| crystal | space group | system | theory | remark | calculated smallest valence-to-conduction band gap at the same k-point [eV] | measured |
|---|---|---|---|---|---|---|
| spinel ZnCo2S4 | - | - | DFT (PBE) | - | 0.743 | - |
| Na2Bi2S3Se | #44 | +0.8% strain applied along the [001] axis | mBJ | doubtful: the k-points may have missed a band edge, or a crossing of bands | 1.259 | - |
| α-GeTe | - | +2.25% (0001) biaxial strain, out-of-plane dimension fixed | GW (G0W0 from PBE) | - | 1.022 | - |
| Ga4SbP3 | #215 | constrained to the Ga4AsP3 lattice | PBE+D2 | - | 0.419 | - |
| SnSiO4 | Cmmm | +1.5% biaxial strain in the (001) plane, other dimensions held | hybrid DFT (HSE06) | - | 3.309 | - |
| AgBiO2 | #15 | constrained to the KBiO2 lattice | HSE06@PBE | - | 2.199 | - |
| 2H delafossite CuGaO2 | - | - | GW (G0W0 from PBEsol) | - | 2.665 | CuGaO2 (Pna21): optical gap = 1.47 eV (at an unstated temperature, by diffuse reflectance, on a powder) |
| GeSiO4 | #65 | - | hybrid DFT (HSE06) | - | 5.105 | - |
| 1T-HfSe2 | #164 | -1% strain applied along the [11-20] axis | rev-vdW-DF2 | - | 1.370 | unstrained HfSe2 (1T, P-3m1): smallest direct gap = 2.02 eV (reflectivity) |
| CsCu2Br3 | #63 | +1% strain applied along the [010] axis | GLLB-SC | - | 3.694 | unstrained CsCu2Br3 (Cmcm): optical gap = 3.89 eV (powder, photoluminescence excitation peak at room temperature) |
| Pb4Nb2O9 | #164 | - | AM05 | - | 2.556 | - |
| Na2PdC2 | #164 | +2% (0001) biaxial strain, out-of-plane dimension fixed | DFT (PBE) | - | 0.892 | unstrained Na2PdC2 (P-3m1): smallest direct gap = 2.09 eV (powder, diffuse reflectance) |
| calcite-type GaBO3 | - | biaxial ε_∥ = +1.2%, (0001) plane | HSE06@PBE | - | 5.811 | - |
| HfSiO4 | #65 | - | GW (G0W0 from PBEsol) | - | 3.854 | - |
| SrCaMoWO8 | I-4 | - | DFT (PBEsol) | - | 3.679 | - |
| CaZnSeTe | #156 | - | HSE06@PBE | - | 2.285 | - |